crystal	space group	case	experimental value	method	remark	result
rock-salt YTe	Fm-3m	-	volume = 28.57 Å³/atom (diffraction)	r²SCAN	-	cell volume per atom 29.3 Å^3/atom
alpha-TiCr$_{2}$	-	(331) face, non-spin-polarized	-	r²SCAN	-	surface formation energy 3.39 J m-2
Tl$_{7}$TcP$_{8}$O$_{16}$F$_{16}$	C2/m	-	-	r2SCAN+rVV10	the magnetic order is undecided	maximum atomic magnetic moment μ$_{max}$ 3.07 μ_B; μ$_{0M}$ 0.06 T; E(lowest non-FM order) − E(FM) 0.0 meV per magnetic atom
Nd$_{2}$NiIn	Cmcm	(010) face	-	RPBE	relaxed again to a volume 10% larger than its try's	N adsorption energy (RPBE) -1.28 eV
Sr$_{15}$AcBiHf$_{15}$O$_{48}$	P1	-	-	r2SCAN0	-	volumetric mass density 7.86 g/cm^3
Sn$_{7}$OsSi$_{16}$O$_{48}$	P2	-	-	r²SCAN	-	volumetric mass density 4.28 g/cm^3; energy above the lowest-energy combination of other phases 65 meV atom⁻¹; cohesive energy 5.87 eV atom⁻¹
HfNb$_{2}$C$_{3}$	P6$_{3}$/mmc	-	-	r²SCAN	-	magnetization M 0.00 Bohr magnetons per atom
CaSO3	P-3	-	-	r²SCAN	-	rigidity modulus 29 GPa; elastic modulus (E) 74 GPa
Ca$_{2}$PbZrO$_{6}$	P2$_{1}$/c	-	-	r²SCAN	-	K$_{0}$ 147 GPa
arsenolite (As$_{4}$O$_{6}$)	Fd-3m	-	band gap = 4.0 eV (senarmontite type)	HSE06	-	calculated E$_{gap}$ 5.39 eV
Co$_{4}$Sc$_{3}$Cr$_{2}$V$_{3}$O$_{16}$	P2$_{1}$	-	-	r²SCAN	-	volumetric mass density 4.82 g/cm^3; energy above the lowest-energy combination of other phases 38 meV atom⁻¹
CuAl3	P4/mmm	(101) surface	-	r²SCAN	-	WF 4.18 eV